A neutral Y vacancy (site 1 of 2) in YScN2 in C2/m (32-atom cell, from the pure elements) was studied in r²SCAN, where its E_form equals 9.41 eV. The (110) surface of Cs2S in Pnma (13.5 Å film) was studied in HSE06, where its mean distance to the closest neighbouring atom equals 3.386 Å, its slab thickness between the outermost nuclei equals 13.16 Å and its shortest interatomic contact equals 3.250 Å. ZnAl3 in #12 was studied in PET-OMat-S (machine-learned potential), where its cell volume per atom equals 16.2 Å³/atom. Within Stillinger-Weber (force field), Cd4HgTe5 in I-4m2 is found to have a K0 of 43 GPa. A neutral Si vacancy defect in a sheet of Hf2SiAsTe2 (calculated in a cell of 54 atoms) was studied in PBEsol (remark: doubtful), where its electronic density of states near the Fermi level (within about 0.4 eV) equals 0.242 states/eV per atom. Within N12, Nb3MoAl2C2 in #156 is found to have an electronic density of states near the Fermi level (within about 0.2 eV) of 0.409 states/eV per atom. Within SevenNet-l3i5 (machine-learned potential), a (11-20) slab of MgBeSe2 in #156 (9.7 Å thick film) is found to have a surface energy per unit area of 0.26 J/m^2. A (11-20) slab of Ag3Cu4 in #166 (5.5 Å thick film) was studied in WC (remark: doubtful: it includes the strain energy of another functional's geometry), where its surface energy per unit area equals 1.56 J/m^2. TaV3Cr2Co2 in I4mm was studied in PET-OMat-S (machine-learned potential), where its K0 equals 201 GPa. Within r²SCANh, substitutional Au on the P site in Mg2PN3 in #36 (dopant: Au, 16.7%) is found to have a calculated largest Eg near the Fermi energy of 2.753 eV, a calculated HOMO-LUMO gap of 0.933 eV, a net spin magnetization integrated over the cell of 1.995 μ_B and a largest on-site spin moment of 0.463 μ_B. Experimentally, undoped Mg2PN3 (Cmc21) has a band gap of 5.0 eV (powder, diffuse reflectance). Bi substituting for S (site 1 of 6) in MgCd2S3 in P3m1 (1 in 18) was studied in r²SCAN, where its net spin magnetization integrated over the cell equals 1 μ_B and its largest on-site spin moment equals 0.342 μ_B. Within HSE06, Hf3Rh2NiGa3 in P-62m is found to have a calculated E_gap of 0.00 eV. stannite-type CuMn2InSe4 in I-42m was studied in HSE06, where its calculated largest Eg near the Fermi energy equals 1.897 eV, its calculated HOMO-LUMO gap equals 1.897 eV and its largest on-site spin moment equals 4.511 μ_B. A neutral Bi-on-As antisite in Sc4AsSb2Bi in P2/m (32-atom cell) was studied in HSE06, where its electronic density of states near the Fermi level (within about 0.4 eV) equals 0.126 states/eV per atom. A (001) slab of LiCaSb in #62 (16.4 Å thick film) was studied in r²SCAN, where its surface energy per unit area equals 0.76 J/m^2. A (110) slab of Ti3Ni2 in #123 (6.3 Å thick film) was studied in AM05 (remark: doubtful), where its electronic density of states near the Fermi level (within about 0.2 eV) equals 1.397 states/eV per atom. Substitutional Ge on the As site in InGa4P3As2 in #119 (1 out of 6) was studied in r²SCAN, where its substitutional energy equals 1.39 eV. Within HSEsol, a (11-20) slab of La2AuZnSi2 in #187 (10.6 Å thick film) is found to have an electronic density of states near the Fermi level (within about 0.2 eV) of 0.483 states/eV per atom. Within PBEsol+U, substitutional Mo on the Sn site in chalcopyrite ZnSnP2 in #122 (1 out of 10) is found to have a net spin magnetization integrated over the cell of 2.002 μ_B and a largest on-site spin moment of 1.341 μ_B. A neutral Fe vacancy in SrFe2PAs in I4mm (25-atom cell) was studied in PBEsol+DMFT, where its maximum long-time d-shell magnetic moment in the paramagnetic phase equals 0.407 μ_B and its largest instantaneous d-shell magnetic moment equals 1.761 μ_B. Ga5N2P2Sb in Cm was studied in MS-B86bl, where its electronic density of states near the Fermi level (within about 0.4 eV) equals 0.155 states/eV per atom. Within PBEsol+DMFT, PdAu5 in #10 is found to have a maximum long-time d-shell magnetic moment in the paramagnetic phase of 0.012 μ_B, a largest instantaneous d-shell magnetic moment of 0.612 μ_B and a quasiparticle mass renormalisation of 1.007. Within HSE06, a (0001) slab of Pd3AuBi2Sb6 in #148 (3.7 Å thick film) (remark: doubtful: it includes the strain energy of another functional's geometry) is found to have a surface energy per unit area of 0.40 J/m^2. Within PBEsol, a neutral P vacancy defect (site 1 of 4) in In2GaP2As in #8 (36-atom host supercell, chemical potentials taken from the elemental phases) (remark: doubtful: it relaxed to a cell whose proportions differ from the given one's by over 8%) is found to have an E_form of 2.70 eV.